PBEsol+D3(BJ) predicts that monoclinic Li$_{4}$H$_{2}$O$_{2}$BrCl in Pm has a formation energy from the elements of -1.7 eV per atom.

PET-MAD-S 1.6 (machine-learned potential) predicts that tetragonal HfMoN in P4/nmm has a min. optical phonon freq. at Γ (imag. as negative) of 119.4 cm⁻¹.

DFT-HSE06 gives V2CrFe in Fm-3m a volume of 12 Å³/atom.

r2SCAN+D3(BJ) gives triclinic TlInH$_{2}$S$_{2}$ in P$\bar{1}$ an electron effective mass m* of 0.30 mₑ.

optB88-vdW predicts that orthorhombic Pb$_{3}$SiGe$_{4}$ in Amm2 has a DOS near E$_{F}$ (about ±0.2 eV) of 0.211 states/eV per atom.

DFT-HSE06 gives tetragonal tetrapalladium sulfide in P$\bar{4}$2$_{1}$c (+2% uniaxial strain along [110]) a min. optical phonon freq. at Γ (imag. as negative) of 13.52 cm⁻¹.

PET-OMAD-S+D3(BJ) (machine-learned potential) gives tetragonal LiBa$_{4}$CuC$_{2}$O$_{10}$ in I$\bar{4}$2m (+1.5% uniaxial strain along [100], other dimensions held) a min. optical phonon freq. at Γ (imag. as negative) of 68.46 cm⁻¹.

MACE-MPA-0 (machine-learned potential) gives rhombohedral In$_{2}$Al$_{5}$As$_{4}$Sb$_{3}$ in R3m a volume of 28 Å³/atom.

DFT-r2SCAN gives half-Heusler TiRhBi (remark: without LO-TO splitting) a top zone-centre optical mode of 210 cm⁻¹.

DFT-HSE06 gives monoclinic Li$_{3}$SbSeS$_{3}$ in Cm a maximum zone-centre vibrational frequency of the computational cell of 376.1 cm⁻¹ and a mixing energy relative to Li$_{3}$SbS$_{4}$ and Li$_{3}$SbSe$_{4}$ in the I$\bar{4}$2m structure of 1.917 meV/atom.

optB88-vdW gives tetragonal CaRu$_{2}$GeAs in I4mm a bulk modulus of 104 GPa.

SCAN predicts that tetragonal B$_{3}$N$_{2}$As in I$\bar{4}$m2 has a volume of 8 Å³/atom.

CAM-B3LYP predicts that Al2PSb in R3m (-3% biaxial strain in the (10-10) plane) has a calculated VBM–CBM gap of 3.4 eV.

PET-OMat-S (machine-learned potential) gives tetragonal Sc$_{2}$NiAg in P4/mmm a volume of 18 Å³/atom.

PBEsol+SOC predicts that cubic Ag$_{3}$Ga in Pm$\bar{3}$m (remark: without LO-TO splitting) has a top zone-centre optical mode of 171 cm⁻¹.

DFT-r2SCAN predicts that Cd2Zr3O8 in C2/m (-1.6% uniaxial strain along [001]) has a cell length a of 10.74 Å, a b-axis length of 6.476 Å, a lattice parameter c of 5.447 Å, a theoretical density of 5.678 g/cm^3, a mean nearest-neighbor separation of 2.097 Å and a minimum first-shell coordination distance d$_{min}$ of O of 2.052 Å.

DFT-PBEsol gives monoclinic Pt$_{6}$CdAg$_{3}$ in Pm a min. optical phonon freq. at Γ (imag. as negative) of 37.16 cm⁻¹.

rVV10 gives trigonal Zn$_{2}$Al$_{2}$Se$_{5}$ in P$\bar{3}$m1 (remark: doubtful) an electron effective mass m* of 0.28 mₑ.

DFT (LDA) gives monoclinic Cu$_{2}$Sc$_{2}$STe$_{3}$ in C2 (+1% biaxial strain in the (100) plane) a calculated VBM–CBM gap of 0.0 eV.

DFT-r2SCAN predicts that SnHfSi2O8 in C2/m (remark: without LO-TO splitting) has a top zone-centre optical mode of 868 cm⁻¹.

When ZnSe (F-43m) is measured, the volume is 22.76 Å³/atom (diffraction). DFT-PBEsol gives tetragonal zinc selenide in P4$_{2}$/mnm a volume of 24 Å³/atom.

MACE-MPA-0 (machine-learned potential) gives cubic Gd$_{3}$GaO in Pm$\bar{3}$m (-1.2% uniaxial strain along [001]) (remark: not the ground state) a min. optical phonon freq. at Γ (imag. as negative) of 78.13 cm⁻¹.

AM05 predicts that trigonal YScCSe in P$\bar{3}$m1 has a volume of 18 Å³/atom.

Experiment gives SO2 (Aea2) at ambient pressure a highest zone-centre phonon of 1322 cm⁻¹ (infrared absorption). r2SCAN+D3(BJ) predicts that triclinic sulfur dioxide in P1 (at 2 GPa) (remark: without LO-TO splitting) has a top zone-centre optical mode of 1306 cm⁻¹.